According to HSE06, Cs$_{2}$Hg$_{3}$Se$_{4}$ (Ibam) has a calculated band gap of 2.28 eV. Experimentally, Cs2Hg3Se4 (Ibam) has a band gap of 2.6 eV.

At the r2SCAN+rVV10 level, rhombohedral In$_{2}$O$_{3}$ shows a calculated band gap of 1.81 eV. Experiment gives it a band gap of 3.0 eV (corundum type, approximate).

According to HSE06, Sn$_{3}$GeO$_{8}$ (Immm) has a calculated band gap of 2.84 eV.

According to r2SCAN+rVV10, CdSnBiSb (R3m) has a calculated band gap of 0.00 eV.

At the HSE06 level, Y$_{2}$CSe (P6$_{3}$/mmc) shows a calculated band gap of 0.49 eV.

At the HSE06 level, Bi2Sn2Se5 (P-3m1) (remark: without spin-orbit coupling) shows a calculated band gap of 0.41 eV.

At the HSE06 level, Cu$_{8}$Sn$_{3}$GeS$_{12}$ (P1) shows a calculated band gap of 0.91 eV.

At the HSE06 level, PSe (Pbcn) shows a calculated band gap of 1.62 eV.

At the r²SCAN level, MgCu2Ge2 (I4/mmm) shows a calculated band gap of 0.00 eV.

According to HSE06, KZnScS$_{3}$ (Cmcm) has a calculated band gap of 3.18 eV.

According to r²SCAN, Zr$_{2}$Ti$_{2}$Co$_{2}$In$_{5}$ (P2/m) has a calculated band gap of 0.00 eV.

At the evGW0 level, PbTiO$_{4}$ (I4$_{1}$md) shows a calculated band gap of 2.59 eV.

At the B3LYP level, Pb$_{8}$HfTi$_{15}$O$_{48}$ (Cm) shows a calculated band gap of 2.47 eV.

At the r²SCAN level, Ba$_{11}$Bi$_{9}$O$_{30}$ (P$\bar{1}$) shows a calculated band gap of 0.00 eV.

At the HSE06 level, MgSnN2 (I41/amd) shows a calculated band gap of 2.95 eV. In the lab, MgSnN2 (alloy, Fm-3m) shows a band gap of 2.3 eV.

According to HSE06, GaAlSb$_{2}$ (R3m) has a calculated band gap of 1.00 eV.